DFT results

Si3As2PCl3 (P31m) by r2SCAN+rVV10 => atomic volume 23.9 Å³ per atom
Ag1 Ca2 S4 Y1 (I4/mmm) by HSE => atomic volume 22.4 Å³ per atom
Cl1 F2 Rb1 (R3̄m) by r2SCAN+rVV10 => crystallographic density Dx 3.58 g/cm^3, formation energy with respect to competing phases -63 meV/atom, energy of cohesion 2.88 eV per atom
rock-salt TiN (Fm3̄m) by r2SCAN, from the optical spectrum => Drude plasma energy ħω_p 7.85 eV [observed: plasma energy 7 eV]
Ba1 La1 Ni2 P2 (P6₃/mmc) by r²SCAN => net magnetization 0.00 Bohr magnetons per atom
Nd1 O2 Rb1 (R3̄m) by r²SCAN => atomic volume 18.9 Å³ per atom [observed: volume 18.70 Å³/atom (diffraction)]
Al7 Ga1 (Fm3̄m) by r²SCAN => crystallographic density Dx 3.35 g/cm^3, formation energy with respect to competing phases 35 meV/atom, energy of cohesion 3.47 eV per atom, N(EF) 0.37 per eV per atom
Al1 Ca1 N3 Sn1 (R3m) by DD-RSH-CAM with spin-orbit coupling => calculated lowest direct band-to-band transition energy minus band gap in DD-RSH-CAM 0.16 eV
Ca1 P1 Po2 Y2 (P3̄m1) by GGA-PBEsol => ρ(300 K) for 8 nm × 8 nm wire 50.6 micro-ohm cm
Mg2 Rh1 Ru1 (Pmmn) by r²SCAN => crystallographic density Dx 6.95 g/cm^3, energy of cohesion 3.86 eV per atom, N(EF) 0.852 per eV per atom
Cu1 Li5 Ni1 Si2 (P3m1) by GGA-PBEsol => crystallographic density Dx 3.09 g/cm^3, N(EF) 0.42 per eV per atom
BaHoFe2O5 (P4/mmm) by GGA-PBEsol => crystallographic density Dx 7.49 g/cm^3, N(EF) 0.73 per eV per atom
MgPdPb (F-43m) by r2SCAN, for the best-conducting or the mean polarisation => energy of the first plasmon for the polarisation of highest conductivity or averaged over polarisations 2.50 eV
Br2 Ge3 Y3 (C2/m) by r2SCAN+rVV10 => net magnetization 0.00 Bohr magnetons per atom
B4 O12 Si3 (I4̄3d) by r2SCAN+rVV10 => crystallographic density Dx 2.08 g/cm^3, formation energy with respect to competing phases 50 meV/atom, energy of cohesion 6.64 eV per atom
In3 Mo1 Nb1 S4 (P3m1) by vdW-DF3-opt2 => E_f -0.71 eV per atom
Se3 Sr1 Te3 Y2 (Pmmn) by r2SCAN+rVV10 => E_f -1.61 eV per atom
perite (PbBiO₂Cl) by r2SCAN, on the structure from HSE06, of the electrons alone, at long wavelengths => r2SCAN refractive index 2.263, r2SCAN birefringence 0.127
Cu1 P1 S1 Si1 (Pca2₁) by r²SCAN => E_f -0.43 eV per atom
Eu1 O5 Sr1 Ti2 (P4/mmm) by PBEsol, Reuss's bound at 300 K => Reuss-averaged bulk modulus at 300 K (PBEsol) 136 GPa
O12 U1 Y6 (R3̄) by r²SCAN => atomic volume 14.1 Å³ per atom
beta-KTe (P63/mmc) by r2SCAN+rVV10 => E_f -1.00 eV per atom
Bi1 O4 Pa1 (I4₁/amd) by PBEsol, on the structure from r2SCAN => electronic dielectric constant calculated with PBEsol 7.08
Al1 Li1 S2 (Pna2₁) by r2SCAN+rVV10 => low-frequency dielectric constant 6.4